DFT results

| compound | space group | system | lab value | method | remark | result |
|---|---|---|---|---|---|---|
| Hg₂NiF₆ | P4₂/mnm, #136 | - | - | PBE+U | - | net spin moment 0.2 μ_B/atom |
| Mg₂SSe | P4̄m2, #115 | - | - | PBEsol | - | unit cell dimension a 4.098 Å; c-axis lattice parameter 5.783 Å; crystallographic density Dx 2.730 g/cm3; average nearest-neighbor distance 2.486 Å; smallest first-neighbour distance of sulfur 2.464 Å; maximum first-shell bond length around sulfur 2.464 Å |
| LiBiHf₂O₆ | C2/m, #12 | -0.8% biaxial strain in the (001) plane | - | HSE06@PBE | - | calculated bandgap 4.3 eV |
| Sr₂CuWO₆ | Fm3̄m, #225 | - | - | PBEsol | - | crystallographic density Dx 7.003 g/cm3; average nearest-neighbor distance 2.103 Å; unit cell dimension a 7.894 Å; avg. NN distance at the Cu site (6 neighbors) 2.031 Å |
| CuCoAl | Pmmm, #47 | - | - | PBEsol | - | isotropic aggregate VS 3.336 km/s; Debye characteristic temperature from elastic data 462.8 K |
| TiMoN₂ | P6̄m2, #187 | - | - | PBEsol | - | formation energy from the elements -1.2 eV per atom |
| Mg₂SnSe₂Te | P3m1, #156 | at 1.5 GPa | - | MACE-MPA-0 (machine-learned potential) | - | atomic volume 24 Å^3/atom |
| AgSnF₆ | P1̄, #2 | - | volume = 14.73 Å³/atom (diffraction) | SevenNet-l3i5 (machine-learned potential) | doubtful: it relaxed to a cell whose proportions differ from the given one's by over 8% | atomic volume 16 Å^3/atom |